DFT results

GdCr6Ga6 (Immm)
functional: PBE+U
atomic volume: 15 Å³/atom

LiAgF2 (R-3m), -2% uniaxial strain along [1-100]
functional: MACE-MPA-0 (machine-learned potential)
atomic volume: 13 Å³/atom

SrCu2S2 (I4/mmm)
functional: rSCAN
atomic volume: 18 Å³/atom

Sr2Mn2O5 (Pbam), biaxial ε_∥ = -0.75%, (010) plane
functional: MACE-MPA-0 (machine-learned potential)
remark: not the ground state
atomic volume: 13 Å³/atom
experiment: unstrained Sr2Mn2O5 (Pbam): volume 12.58 Å³/atom (diffraction)

Hf2CN (P4/mmm)
functional: PBE
atomic volume: 12 Å³/atom

GaBP2 (P3m1), +0.8% biaxial strain in the (0001) plane
functional: PBEsol
atomic volume: 16 Å³/atom

NiCu2Al (Cmmm), biaxial ε_∥ = +1.5%, (010) plane
functional: PET-OMat-S (machine-learned potential)
atomic volume: 12 Å³/atom

TiVW2 (P2/m)
functional: PBE
atomic volume: 15 Å³/atom

Ga5BAs6 (Cm)
functional: PET-MAD-S 1.6 (machine-learned potential)
atomic volume: 21 Å³/atom

La2AuGe3Si3 (Amm2)
functional: PBEsol
atomic volume: 21 Å³/atom

Ti2Nb3VN6 (P3m1), biaxial ε_∥ = +2%, (0001) plane
functional: PET-OMat-S (machine-learned potential)
atomic volume: 10 Å³/atom

ordered Mg0.5Zn0.5GeO3 (R3), ε_[0001] = -0.8%, uniaxial
functional: PBEsol
atomic volume: 10 Å³/atom

CuZnS2 (Pmc21), ε_[100] = -1.5%, uniaxial
functional: PET-OMAD-S (machine-learned potential)
atomic volume: 18 Å³/atom

half-Heusler TiPtGe (F-43m), biaxial ε_∥ = -0.5%, (111) plane
functional: PET-MAD-S 1.6 (machine-learned potential)
atomic volume: 17 Å³/atom

AlB2-type hafnium diboride (P6/mmm)
functional: vdW-DF-cx
atomic volume: 10 Å³/atom
experiment: volume 9.90 Å³/atom (diffraction)

face-centered cubic platinum, biaxial ε_∥ = -1.2%, (111) plane
functional: MEAM (force field)
atomic volume: 15 Å³/atom
experiment: unstrained Pt (Fm-3m): volume 15.09 Å³/atom (diffraction)

SnSSe (C2/m), -1.5% uniaxial strain along [010]
functional: PET-OMat-S+D3(BJ) (machine-learned potential)
atomic volume: 24 Å³/atom

In2GaP3 (Imm2)
functional: PBEsol
atomic volume: 24 Å³/atom

alpha-titanium
functional: PBE
atomic volume: 17 Å³/atom
experiment: volume 17.66 Å³/atom (diffraction)

Pb2GaSbO6 (P4/mmm)
functional: AM05
atomic volume: 13 Å³/atom

In5S5Cl (P21/m), biaxial ε_∥ = +2.25%, (001) plane
functional: PBE
atomic volume: 26 Å³/atom
experiment: unstrained In5S5Cl (P21/m): volume 23.65 Å³/atom (diffraction)

ordered Ge0.375Si0.625 (Amm2), biaxial ε_∥ = +3%, (001) plane
functional: r2SCAN
atomic volume: 22 Å³/atom

Cd3NSb (Pmmm)
functional: PET-OMAD-S (machine-learned potential)
atomic volume: 21 Å³/atom

ZnSnPSb (I212121)
functional: PBE
atomic volume: 28 Å³/atom

ordered Zr0.25Ti0.75O2 (Cm)
functional: GFN1-xTB (tight binding)
atomic volume: 11 Å³/atom

InGa2AlO6 (R3), -1.5% biaxial strain in the (0001) plane
functional: WC
atomic volume: 10 Å³/atom

Mn6MgInC2 (Fm-3m), magnetic moments reversed on every other (111) plane
functional: PBEsol
atomic volume: 11 Å³/atom

ordered W0.5Mo0.5S2 (Pm), biaxial ε_∥ = +1.5%, (001) plane
functional: GFN1-xTB (tight binding)
atomic volume: 18 Å³/atom

HfZr2O6 (C2), ε_[100] = +1.2%, uniaxial
functional: PBEsol
atomic volume: 25 Å³/atom

GeSc2Se2Te2 (P1)
functional: PET-OMat-S (machine-learned potential)
atomic volume: 27 Å³/atom

InVC2 (P63mc)
functional: PET-OMAD-S (machine-learned potential)
atomic volume: 14 Å³/atom

TaNSe (P21/c)
functional: PET-MAD-S 1.6 (machine-learned potential)
atomic volume: 15 Å³/atom